Computed values

- Ga2ZnGeN4 [I-42m], +4.5% biaxial strain in the (001) plane: LDA+U calculated smallest direct gap 1.366 eV; vs experiment: unstrained Ga2ZnGeN4 (alloy, P63mc): band gap = 3.02 eV
- W2VNb [Fm-3m]: PBEsol+SOC density of states within about 0.2 eV of the Fermi level 0.736 states/eV per atom
- HfIn2ZnO6 [R3]: DFT-r2SCAN density 7.772 g/cm³, mean distance to the nearest neighbour 2.049 Å, lattice constant a 5.403 Å, lattice constant c 14.44 Å, mean distance from the Hf site to its 6 nearest neighbours 2.102 Å
- HgAcO6I [P312], +2% biaxial strain in the (10-10) plane: DFT-r2SCAN volume 16.0 Å³/atom
- PbNiZr2 [P2_1/m]: DFT-HSE06 volume 20.5 Å³/atom
- MgZnSi2Sb4 [I-4]: DFT-r2SCAN formation energy -0.06 eV/atom
- ZnPdLaGe2 [I-4m2]: PET-OMAD-S (machine-learned potential) (remark: without LO-TO splitting) highest zone-center phonon frequency 235 cm-1
- Ga7P2As5 [R3m]: PET-OMAD-S (machine-learned potential) shear modulus (Hill average) 38.47 GPa, Young's modulus (Hill average) 96.96 GPa, elastic constant C11 127.1 GPa, elastic constant C12 41.60 GPa, elastic constant C13 33.20 GPa, elastic constant C33 136.0 GPa
- Al4BP4Sb [R3m], at 3 GPa: DFT-r2SCAN density of states within about 0.2 eV of the Fermi level 0.107 states/eV per atom
- YScO2 [R-3m], on the lattice of LaYO2: DFT-PBEsol mean distance to the nearest neighbour 2.284 Å, mean distance from the Sc site to its 6 nearest neighbours 2.412 Å
- InNbTi [I4mm], on the lattice of HfNbIn: mBEEF calculated band gap 0.00 eV
- ordered LiNbSe1.5S0.5 [P3m1], +3% uniaxial strain along [11-20]: DFT-PBEsol calculated smallest direct gap 1.104 eV
- SnHgCu2STe3 [Cm], at 1.5 GPa: PET-OMat-S (machine-learned potential) (remark: without LO-TO splitting) highest zone-center phonon frequency 287 cm-1
- ZnCd6S2Se5 [R3m]: PET-OMAD-S (machine-learned potential) elastic constant C44 13.85 GPa, Poisson's ratio (Hill average) 0.365, longitudinal speed of sound in a polycrystal 3.749 km/s, transverse speed of sound in a polycrystal 1.729 km/s, elastic Debye temperature 195.0 K
- ZrCs2Br5Cl [Cm]: DFT-HSE06 calculated band gap 3.98 eV
- NbSiAs [P4/nmm], -1% biaxial strain in the (110) plane: DFT-PBEsol volume 15.6 Å³/atom; vs experiment: unstrained NbSiAs (P4/nmm): volume = 16.04 Å³/atom (diffraction)
- zinc-blende MgSe [F-43m], -1.2% biaxial strain in the (111) plane: r²SCAN+D3(BJ) energy relative to the unstrained cell 2.192 meV/atom, mean in-plane stress, positive in tension -1.144 GPa
- Ni2AgGa2 [P-3m1]: PET-OMat-S (machine-learned potential) shear modulus (Hill average) 30.15 GPa, Young's modulus (Hill average) 83.29 GPa, elastic constant C11 158.3 GPa, elastic constant C12 106.0 GPa, elastic constant C13 71.97 GPa, elastic constant C33 242.1 GPa
- PtPdMg2Sr2Si4 [C222]: DFT-PBEsol bulk modulus 87 GPa
- LaAl2GaN4 [Pmm2]: PET-MAD-S 1.6 (machine-learned potential) formation energy -1.16 eV/atom
- Zn6CdPbSe8 [P-42m]: DFT-PBEsol volume 24.8 Å³/atom
- ordered In0.5Ga0.5Sb0.5As0.5 [Cc]: DFT-PBEsol formation energy -0.16 eV/atom
- Cu2In4SbPTe4 [C222]: BEEF-vdW formation energy -0.22 eV/atom
- TiHfCN [Pmm2], on the lattice of TiNbCN: r²SCAN+SOC density of states within about 0.2 eV of the Fermi level 0.563 states/eV per atom, mean Fermi velocity 2.910 10⁵ m/s